Calculated properties

1. Ca2LaCP (P4mm), at 4 GPa: DFT (r2SCAN) (remark: doubtful: the cell's symmetry or starting geometry may have kept it from a lower structure) V/N 22.7 Å3/atom
2. Mo3 Ni1 (P2/m, monoclinic): AM05 V/N 14.2 Å3/atom
3. SnSi5 (P3m1), -2.4% biaxial strain in the (0001) plane: PET-OMAD-S (machine-learned potential) V/N 21.4 Å3/atom
4. Lu1 O3 Y1 (P3m1, trigonal): MACE-MPA-0 (machine-learned potential) V/N 13.3 Å3/atom
5. ordered PbS₀.₂₅Se₀.₂₅Te₀.₅ (Pm, monoclinic): rev-vdW-DF2 V/N 31.8 Å3/atom
6. SiC (I212121): GFN1-xTB (tight binding) V/N 11.6 Å3/atom; vs experiment: SiC (R3m): volume 10.35 Å³/atom (diffraction)
7. anti-Ruddlesden-Popper Ca₄Sb₂O (I4/mmm, tetragonal): DFT-PBEsol V/N 24.9 Å3/atom; vs experiment: volume 25.53 Å³/atom (diffraction)
8. Fe1 In1 O4 Ti1 (Imma, orthorhombic): PBE+U V/N 12.6 Å3/atom
9. matlockite (PbFCl), at a pressure of 2 GPa: DFT-PBEsol V/N 19.2 Å3/atom; vs experiment: PbFCl (P4/nmm) at ambient pressure: volume 20.40 Å³/atom (diffraction)
10. Hf2 N7 Ti5 (C2/m, monoclinic), C2/m ordered phase, 43% dissimilar pairs: PET-OMat-S (machine-learned potential) V/N 10.3 Å3/atom
11. O14 P4 Sr1 V2 (P1̄, triclinic), under uniaxial strain of +0.75% in the [010] direction: PET-OMat-S+D3(BJ) (machine-learned potential) V/N 12.5 Å3/atom
12. ordered InP₀.₆As₀.₄ (I4̄m2, tetragonal), under uniaxial strain of -0.5% in the [100] direction: DFT-PBE V/N 27.6 Å3/atom
13. O8 Ru3 Ti1 (C2/m, monoclinic), under uniaxial strain of -2% in the [001] direction: DFT (r2SCAN) V/N 10.4 Å3/atom
14. As1 Ga4 N3 (P3m1, trigonal), under uniaxial strain of +1.5% in the [11̄00] direction: GFN1-xTB (tight binding) V/N 15.8 Å3/atom
15. ordered Zr₀.₅Ti₀.₅H₂ (C2/m, monoclinic), biaxially strained by -3% in the (001) plane: DFT-PBE V/N 8.1 Å3/atom
16. Al2 As6 Ga3 In1 (P3m1, trigonal), biaxially strained by +0.5% in the (112̄0) plane: GFN1-xTB (tight binding) V/N 23.6 Å3/atom
17. I1 Li1 (Fm3̄m, cubic): RPBE V/N 29.1 Å3/atom; vs experiment: volume 27.00 Å³/atom (diffraction)
18. Be3 Bi1 P1 (Pmm2, orthorhombic): PET-OMat-S (machine-learned potential) V/N 16.6 Å3/atom
19. Ge3 N4 (I4̄3d, cubic): PET-MAD-S 1.6 (machine-learned potential) V/N 11.2 Å3/atom
20. Al1 Cl3 (C2/m, monoclinic), biaxially strained by +2% in the (001) plane: revPBE+D3(BJ) V/N 22.2 Å3/atom; vs experiment: unstrained Al1 Cl3 (C2/m): volume 22.09 Å³/atom (diffraction)
21. rock-salt TaC (Fm-3m): DFT-PBE V/N 11.2 Å3/atom; vs experiment: volume 11.04 Å³/atom (diffraction)
22. B2 CuZr: RPBE V/N 17.9 Å3/atom
23. TiNiGeSi (Pm): MACE-MPA-0 (machine-learned potential) V/N 14.3 Å3/atom
24. Sr3ZrHf2O9 (P4/mmm): DFT-PBEsol V/N 13.9 Å3/atom